Simulation summary

rSCAN run on trigonal ordered AlP0.75As0.25 (P3m1) finished: me* = 0.34 m0
r2SCAN+D3(BJ) run on hexagonal Mg3BN3 (magnesium boronitride) (P63/m) finished: me* = 0.33 m0
DFT (PBEsol) run on tetragonal intermetallic MoCo4Al3 (P4/mmm) (remark: without LO-TO splitting) finished: ω_max(Γ) = 389 cm-1
mBEEF run on tetragonal PrSeF (P4/nmm) finished: largest on-site spin moment = 1.955 μ_B
HSE06+D3(BJ) run on monoclinic In3GaSe3S (Cm), at p = 6 GPa finished: calculated smallest valence-to-conduction band gap at the same k-point = 1.463 eV
r2SCAN meta-GGA run on monoclinic Cs2Ac2SeS3 (Pm), +1.6% [100] uniaxial strain, lateral dimensions fixed finished: static dielectric constant κ = 11.7
r2SCAN meta-GGA run on tetragonal Cu4SnSb (copper tin antimonide) (P4/mmm), keeping the Ag4SnSb lattice finished: average nearest-neighbor distance ⟨dNN⟩ = 2.790 Å, mean distance between the copper site and the 10 closest atoms = 3.003 Å
DFT-LDA run on tetragonal Na2SrBiF (sodium strontium bismuth fluoride) (P4/mmm) finished: shear modulus (VRH average) = 28.94 GPa, aggregate Young's modulus Y (VRH) = 69.70 GPa, elastic tensor component C11 = 78.10 GPa, elastic tensor component C12 = 23.89 GPa, elastic tensor component C13 = 15.86 GPa
GAM run on tetragonal KNaSe (potassium sodium selenide) (P4/nmm) (remark: without LO-TO splitting) finished: ω_max(Γ) = 191 cm-1
rigid-ion Morse (force field) run on orthorhombic GeO2 (germanium oxide) (Ibam) finished: mean atomic volume = 14.9 Å³/atom [experiment: GeO2 (P42/mnm): volume = 9.21 Å³/atom (diffraction)]
SOGGA run on rhombohedral InGa3P2Sb2 (R3m), under +3% shear between [11-20] and [1-100] finished: lowest optical-branch frequency at the BZ center (negative for an imaginary mode) = 25.78 cm-1
DFT-LDA run on rhombohedral In4GaP2Sb3 (R3m), (0001)-plane biaxial strain: +2%, cell clamped out of plane finished: elastic strain energy = 9.040 meV/atom, half-trace of the in-plane stress tensor (compression negative) = 2.401 GPa
MACE-MPA-0 (machine-learned potential) run on monoclinic CsNaNb2O6 (cesium sodium niobium oxide) (Pm) finished: bulk modulus B0 = 53 GPa
DFT (PBEsol) run on monoclinic K2PbTiTe4 (potassium lead titanium telluride) (P2/m) (remark: without LO-TO splitting) finished: ω_max(Γ) = 194 cm-1
MS-B86bl run on tetragonal MoSi2 (moly disilicide) (P4/mmm) finished: calculated Eg = 0.00 eV
HSE06 hybrid DFT run on rhombohedral NiPbF6 (nickel lead fluoride) (R-3) finished: largest on-site spin moment = 1.805 μ_B
TASK run on orthorhombic intermetallic HfTiPd2W2 (Imm2) finished: mean density of states in a window of roughly ±0.2 eV centred on EF = 0.876 states/eV per atom
r2SCAN+rVV10 run on rhombohedral PbIn2S2Te2 (R3m) finished: mean atomic volume = 27.6 Å³/atom
r2SCAN-L run on rhombohedral intermetallic CoNi2Ag (R-3m) finished: calculated Eg = 0.00 eV
rev-vdW-DF2 run on orthorhombic Sr2Ru2NiIrAs4 (C222) finished: mean atomic volume = 19.9 Å³/atom
BLYP run on hexagonal Na2HfF6 (sodium hexafluorohafnate(IV)) (P-62m) finished: me* = 0.60 m0
r2SCAN meta-GGA run on SrErAu2Ga2 (P-3m1) finished: mean density of states in a window of roughly ±0.2 eV centred on EF = 0.699 states/eV per atom, spin polarisation in the vicinity of the Fermi level = -33.38 %, largest on-site spin moment = 2.895 μ_B
r2SCAN meta-GGA run on tetragonal LiAuCl2 (lithium gold chloride) (I-42d), keeping the LiAgCl2 lattice finished: lowest optical-branch frequency at the BZ center (negative for an imaginary mode) = -78.98 cm-1, one-third of the trace of the high-frequency dielectric tensor = 3.538, directionally averaged long-wavelength refractive index = 1.881
HSE06 hybrid DFT run on TaNbC (Fmmm) finished: lowest optical-branch frequency at the BZ center (negative for an imaginary mode) = 130.0 cm-1
r2SCAN meta-GGA run on triclinic BaCa8AsP5 (P1) finished: static dielectric constant κ = 15.2
DFT (PBEsol) run on orthorhombic ordered Mo0.5W0.5Si2 (Cmmm) finished: lowest optical-branch frequency at the BZ center (negative for an imaginary mode) = 176.2 cm-1
DFT (PBEsol) run on orthorhombic intermetallic V2Ag3Au5 (Amm2) (remark: doubtful: the cell and its end members may not have kept one structure) finished: excess enthalpy over a mechanical mixture of I4/mmm VAu4 and I4/mmm VAg4 = -14.32 meV/atom
r2SCAN+D3(BJ)-ATM run on orthorhombic CsRb4I2Cl3 (Immm) finished: mean atomic volume = 42.4 Å³/atom
DFT (PBEsol) run on GaInSSe (R3m) finished: mean atomic volume = 21.3 Å³/atom
SevenNet-l3i5 (machine-learned potential) run on tetragonal intermetallic ScTiZr6Cu4 (I4mm), (001) in-plane biaxial strain of -2.4% (remark: without LO-TO splitting) finished: ω_max(Γ) = 218 cm-1
r2SCAN meta-GGA run on MgRuAgSi (F-43m) finished: ρ(300 K) = 19.9 μΩ·cm
DFT-LDA run on tetragonal ordered Cs0.25K0.75H (I4/mmm) finished: lowest optical-branch frequency at the BZ center (negative for an imaginary mode) = -55.74 cm-1